Computed values

1. tetragonal CuIn₄AlTe₈ (P4̄2m): DFT-HSE06 density 5.417 g/cm^3, average nearest-neighbor distance ⟨dNN⟩ 2.671 angstrom, lattice parameter a 6.258 angstrom, lattice parameter c 12.29 angstrom, avg. NN distance at the Te site (3 neighbors) 2.755 angstrom
2. AuGaSeS (C2): DFT-r2SCAN density 6.212 g/cm^3, average nearest-neighbor distance ⟨dNN⟩ 2.338 angstrom, lattice parameter a 14.29 angstrom, unit cell dimension b 5.501 angstrom, lattice parameter c 5.518 angstrom, β angle of the conventional unit cell 111.4 deg
3. tetragonal BaCaSb₂N₂ (P4̄m2): DFT-r2SCAN density 5.639 g/cm^3, average nearest-neighbor distance ⟨dNN⟩ 2.399 angstrom, lattice parameter a 4.218 angstrom, lattice parameter c 7.429 angstrom, avg. NN distance at the Sb site (2 neighbors) 2.180 angstrom
4. trigonal LiIrSe₂ (P3̄m1): DFT-r2SCAN density 8.175 g/cm^3, average nearest-neighbor distance ⟨dNN⟩ 2.578 angstrom, lattice parameter a 3.804 angstrom, lattice parameter c 5.788 angstrom, avg. NN distance at the Se site (6 neighbors) 2.636 angstrom
5. hexagonal Zr₄AlSiN₂ (P6̄m2): DFT-r2SCAN density 5.838 g/cm^3, average nearest-neighbor distance ⟨dNN⟩ 2.426 angstrom, lattice parameter a 3.248 angstrom, lattice parameter c 13.95 angstrom, avg. NN distance at the Zr site (3 neighbors) 2.271 angstrom
6. tetragonal Na₂HgF₅ (P4/mmm): DFT-r2SCAN density 4.016 g/cm^3, average nearest-neighbor distance ⟨dNN⟩ 2.290 angstrom, lattice parameter a 5.674 angstrom, lattice parameter c 4.387 angstrom, avg. NN distance at the Na site (10 neighbors) 2.946 angstrom
7. trigonal Hf₂SSe₂Te (P3m1): r²SCAN+rVV10 density 7.233 g/cm^3, average nearest-neighbor distance ⟨dNN⟩ 2.662 angstrom, lattice parameter a 3.769 angstrom, lattice parameter c 12.59 angstrom, average first-shell bond length around the Hf site 2.631 angstrom
8. triclinic CuAgCdSnSTe₃ (P1): DFT-r2SCAN density 5.761 g/cm^3, average nearest-neighbor distance ⟨dNN⟩ 2.493 angstrom, lattice parameter a 6.202 angstrom, unit cell dimension b 6.242 angstrom, lattice parameter c 7.456 angstrom, avg. distance from Ag to its 4 NNs 2.732 angstrom
9. trigonal GeS₂ (P3₁21): DFT-HSE06 density 3.209 g/cm^3, average nearest-neighbor distance ⟨dNN⟩ 2.227 angstrom, lattice parameter a 5.913 angstrom, lattice parameter c 7.010 angstrom, avg. NN distance at the S site (2 neighbors) 2.233 angstrom [measured: GeS2 (orthorhombic, Fdd2): density 2.94 g/cm³ (single crystal)]
10. orthorhombic La₄Pt₄SbAs₃ (Imm2): DFT-r2SCAN density 9.979 g/cm^3, average nearest-neighbor distance ⟨dNN⟩ 2.757 angstrom, lattice parameter a 4.419 angstrom, unit cell dimension b 16.48 angstrom, lattice parameter c 7.686 angstrom, avg. distance from As to its 3 NNs 2.534 angstrom
11. cubic K₂ZrRuO₆ (Fm3̄m): DFT-r2SCAN density 4.763 g/cm^3, average nearest-neighbor distance ⟨dNN⟩ 2.110 angstrom, lattice parameter a 7.995 angstrom, avg. NN distance at the Zr site (6 neighbors) 2.089 angstrom
12. rhombohedral NiMo₃Se₈ (R3̄): DFT-r2SCAN (remark: doubtful) density 6.781 g/cm^3, average nearest-neighbor distance ⟨dNN⟩ 2.571 angstrom, lattice parameter a 8.793 angstrom, lattice parameter c 10.73 angstrom, avg. NN distance at the Ni site (6 neighbors) 2.577 angstrom
13. trigonal Hg₃SSe₂ (P3m1): DFT-r2SCAN density 7.721 g/cm^3, average nearest-neighbor distance ⟨dNN⟩ 2.629 angstrom, lattice parameter a 4.310 angstrom, lattice parameter c 21.17 angstrom, avg. NN distance at the Hg site (4 neighbors) 2.643 angstrom
14. tetragonal Mg₃Ru₂Ag (P4/mmm): DFT-r2SCAN density 6.505 g/cm^3, average nearest-neighbor distance ⟨dNN⟩ 2.717 angstrom, lattice parameter a 3.291 angstrom, lattice parameter c 9.027 angstrom, avg. NN distance at the Ru site (14 neighbors) 2.911 angstrom
15. tetragonal CaPdGa₂Pb (I4mm): DFT-PBEsol density 7.577 g/cm^3, average nearest-neighbor distance ⟨dNN⟩ 2.699 angstrom, lattice parameter a 4.194 angstrom, lattice parameter c 12.29 angstrom, avg. NN distance at the Pb site (5 neighbors) 2.868 angstrom
16. orthorhombic InGa₂BP₃Sb (Amm2): DFT-HSE06 density 4.733 g/cm^3, average nearest-neighbor distance ⟨dNN⟩ 2.225 angstrom, lattice parameter a 3.895 angstrom, unit cell dimension b 7.818 angstrom, lattice parameter c 11.05 angstrom, avg. distance from In to its 4 NNs 2.515 angstrom
17. cubic Li₇AgO₄ (P4̄3m): DFT-r2SCAN density 3.297 g/cm^3, average nearest-neighbor distance ⟨dNN⟩ 2.028 angstrom, lattice parameter a 4.806 angstrom, avg. distance from Li to its 4 NNs 2.062 angstrom, avg. distance from Ag to its 4 NNs 2.248 angstrom
18. rhombohedral Hg₄MgSeTe₄ (R3m): DFT-r2SCAN density 6.926 g/cm^3, average nearest-neighbor distance ⟨dNN⟩ 2.781 angstrom, lattice parameter a 4.588 angstrom, lattice parameter c 55.87 angstrom, avg. NN distance at the Mg site (4 neighbors) 2.794 angstrom
19. hexagonal Mo₃WTe₈ (P6̄m2): r²SCAN+rVV10 density 7.300 g/cm^3, average nearest-neighbor distance ⟨dNN⟩ 2.720 angstrom, lattice parameter a 7.075 angstrom, lattice parameter c 7.832 angstrom, avg. distance from Mo to its 6 NNs 2.720 angstrom, avg. distance from W to its 6 NNs 2.721 angstrom
20. Pb3GeTe8 (P422): DFT-r2SCAN density 7.307 g/cm^3, average nearest-neighbor distance ⟨dNN⟩ 2.976 angstrom, lattice parameter a 6.971 angstrom, lattice parameter c 8.020 angstrom, avg. distance from Pb to its 8 NNs 3.395 angstrom, avg. distance from Ge to its 8 NNs 3.236 angstrom
21. cubic Ti₃Rh (Pm3̄n): DFT-r2SCAN density 6.542 g/cm^3, average nearest-neighbor distance ⟨dNN⟩ 2.575 angstrom, lattice parameter a 5.002 angstrom, avg. NN distance at the Rh site (12 neighbors) 2.796 angstrom
22. cubic Ti₃Cu (Pm3̄n): DFT-r2SCAN density 5.578 g/cm^3, average nearest-neighbor distance ⟨dNN⟩ 2.562 angstrom, lattice parameter a 4.978 angstrom, avg. NN distance at the Cu site (12 neighbors) 2.783 angstrom
23. TiNb2Mo (F-43m): DFT-r2SCAN density 8.095 g/cm^3, average nearest-neighbor distance ⟨dNN⟩ 2.800 angstrom, lattice parameter a 6.467 angstrom, avg. NN distance at the Nb site (8 neighbors) 2.800 angstrom
24. tetragonal TaVCo₂Sb₂ (P4̄m2): DFT-r2SCAN density 9.626 g/cm^3, average nearest-neighbor distance ⟨dNN⟩ 2.538 angstrom, lattice parameter a 4.165 angstrom, lattice parameter c 5.900 angstrom, avg. NN distance at the Ta site (4 neighbors) 2.510 angstrom
25. MgZn3Hg2S5Se (Cm): DFT-r2SCAN density 5.283 g/cm^3, average nearest-neighbor distance ⟨dNN⟩ 2.406 angstrom, lattice parameter a 17.57 angstrom, unit cell dimension b 3.969 angstrom, lattice parameter c 7.981 angstrom, β angle of the conventional unit cell 103.4 deg
26. orthorhombic CuRh₃Al₄ (Pmmm): DFT-r2SCAN density 7.561 g/cm^3, average nearest-neighbor distance ⟨dNN⟩ 2.574 angstrom, lattice parameter a 2.952 angstrom, unit cell dimension b 4.217 angstrom, lattice parameter c 8.473 angstrom, avg. NN distance at the Cu site (8 neighbors) 2.575 angstrom
27. rhombohedral BaAgCuZn (R3m): DFT-r2SCAN density 6.365 g/cm^3, average nearest-neighbor distance ⟨dNN⟩ 2.768 angstrom, lattice parameter a 4.464 angstrom, lattice parameter c 16.97 angstrom, avg. NN distance at the Ag site (6 neighbors) 2.680 angstrom
28. WRh3 (P63/mmc): DFT-r2SCAN density 14.56 g/cm^3, average nearest-neighbor distance ⟨dNN⟩ 2.682 angstrom, lattice parameter a 5.466 angstrom, lattice parameter c 4.341 angstrom, avg. NN distance at the Rh site (12 neighbors) 2.708 angstrom [measured: a = 5.453, c = 4.35 Å (diffraction)]
29. α-Li₂O, +1.6% biaxial strain in the (110) plane: DFT-r2SCAN density 2.024 g/cm^3, average nearest-neighbor distance ⟨dNN⟩ 1.982 angstrom, shortest Li–neighbor distance in the first coordination shell 1.982 angstrom, maximum first-shell Li–neighbour separation r_max 2.012 angstrom, lattice strain Δd/d0 of the (110) planes -0.650 % [measured: unstrained Li2O (Fm-3m): density 2010 kg/m³ (298 K, theoretical density)]
30. rhombohedral Ru₃IrGeSi₃ (R3): DFT-r2SCAN density 10.04 g/cm^3, average nearest-neighbor distance ⟨dNN⟩ 2.398 angstrom, lattice parameter a 6.697 angstrom, lattice parameter c 8.338 angstrom, avg. NN distance at the Ru site (13 neighbors) 2.725 angstrom
31. orthorhombic Li₂TiSe₃ (Imm2): DFT-r2SCAN density 3.365 g/cm^3, average nearest-neighbor distance ⟨dNN⟩ 2.428 angstrom, lattice parameter a 4.083 angstrom, unit cell dimension b 12.12 angstrom, lattice parameter c 5.956 angstrom, avg. NN distance at the Li site (4 neighbors) 2.578 angstrom
32. ZnTe (P42/mnm): DFT-r2SCAN density 5.325 g/cm^3, average nearest-neighbor distance ⟨dNN⟩ 2.626 angstrom, lattice parameter a 7.443 angstrom, lattice parameter c 4.345 angstrom, avg. NN distance at the Te site (4 neighbors) 2.653 angstrom [measured: ZnTe (zincblende, F-43m): density 5.636 g/cm³]